GeSnO4 (P21/c), -0.8% biaxial strain in the (001) plane
functional: PBE
average volume per atom: 11 Å³/atom

Ba2RuTaO6 (P4/mmm)
functional: PBEsol
average volume per atom: 13 Å³/atom

GaN (P6_3/mmc), at a pressure of 1.5 GPa
functional: r²SCAN+rVV10
average volume per atom: 15 Å³/atom
measured: GaN (P63mc) at ambient pressure: volume 11.52 Å³/atom (diffraction)

Cs2KInI6 (Fm-3m), -2.4% equibiaxial strain in (001)
functional: PBE
average volume per atom: 46 Å³/atom

Ta6NbC7 (Immm), -1% biaxial strain in the (001) plane
functional: r2SCAN
average volume per atom: 11 Å³/atom

Ge (Ia-3)
functional: GFN1-xTB (tight binding)
average volume per atom: 23 Å³/atom
measured: Ge (Fd-3m): volume 22.63 Å³/atom (298 K, diffraction)

CoCu (C2/m)
functional: PBE
average volume per atom: 11 Å³/atom

MgSnO2 (P4/nmm)
functional: LDA
average volume per atom: 14 Å³/atom

PtPd5Si3 (Amm2)
functional: SevenNet-0 (machine-learned potential)
average volume per atom: 15 Å³/atom

Ti3SeS2 (P-6m2), uniaxial strain ε = +0.5% along [0001]
functional: GFN1-xTB (tight binding)
average volume per atom: 16 Å³/atom

cubic double perovskite Sr2CrReO6
functional: MACE-MPA-0 (machine-learned potential)
average volume per atom: 12 Å³/atom

SnSi2O6 (C2), uniaxial strain ε = +1% along [100]
functional: MACE-MPA-0+D3(BJ) (machine-learned potential)
average volume per atom: 14 Å³/atom

ordered Si0.125Ge0.875 (Pmm2), +0.5% equibiaxial strain in (001)
functional: GFN1-xTB (tight binding)
average volume per atom: 24 Å³/atom

sphalerite (ZnS)
functional: LDA
average volume per atom: 19 Å³/atom
measured: volume 19.84 Å³/atom (diffraction)

Ge2CSe6 (C222)
functional: PBE
average volume per atom: 31 Å³/atom

CsI (Fm-3m)
functional: SCAN
average volume per atom: 58 Å³/atom
measured: CsI (Pm-3m): volume 47.62 Å³/atom (diffraction)